formula & space group & method & result & experimental value \\
\hline
tetragonal potassium manganese antimonide KMnSb & P4/nmm, #129 & r2SCAN+rVV10 & maximum sphere-projected spin moment 4.25 μB & ordered moment 4 μB (for Mn, give or take 0.1, at 11 K, by neutron diffraction, on a powder) \\
monoclinic V$_{4}$MnAl intermetallic & C2/m, #12 & DFT-r2SCAN & maximum sphere-projected spin moment 2.47 μB & - \\
rhombohedral Sc$_{4}$CoIr$_{2}$Zn intermetallic & R$\bar{3}$m, #166 & DFT-r2SCAN & maximum sphere-projected spin moment 1.43 μB & - \\
monoclinic magnesium manganese gold oxide MgMnAu$_{2}$O$_{6}$ & C2/c, #15 & r2SCAN+U & maximum sphere-projected spin moment 2.48 μB & - \\
tetragonal CrAl$_{14}$ intermetallic & P4$_{2}$/mnm, #136 & DFT-r2SCAN & maximum sphere-projected spin moment 2.57 μB; stabilization energy of the best altermagnetic state over the best competing magnetic state -38 meV per magnetic atom & - \\
monoclinic Sc$_{3}$Fe$_{2}$Sn$_{4}$ intermetallic & C2/m, #12 & DFT-r2SCAN & maximum sphere-projected spin moment 2.66 μB & - \\
orthorhombic YbNiAl$_{2}$ intermetallic & Cmcm, #63 & DFT-r2SCAN & maximum sphere-projected spin moment 0.29 μB & - \\
monoclinic potassium actinium neptunium oxide K$_{4}$AcNp$_{3}$O$_{12}$ & C2/m, #12 & r2SCAN+U & maximum sphere-projected spin moment 1.66 μB & - \\
monoclinic sodium scandium protactinium selenide Na$_{2}$ScPaSe$_{4}$ & P2/m, #10 & DFT-r2SCAN & maximum sphere-projected spin moment 1.17 μB & - \\
orthorhombic Li$_{2}$MnSiS$_{4}$ & Pna2$_{1}$, #33 & DFT-r2SCAN & maximum sphere-projected spin moment 4.20 μB; stabilization energy of the best altermagnetic state over the best competing magnetic state -1.3 meV per magnetic atom & - \\
monoclinic strontium aluminum ruthenium oxide Sr$_{6}$AlRu$_{2}$O$_{12}$ & C2/m, #12 & DFT-r2SCAN & maximum sphere-projected spin moment 1.30 μB & - \\
rhombohedral Ca$_{2}$Mn$_{2}$Zn$_{15}$ intermetallic & R$\bar{3}$m, #166 & DFT-r2SCAN & maximum sphere-projected spin moment 3.81 μB & - \\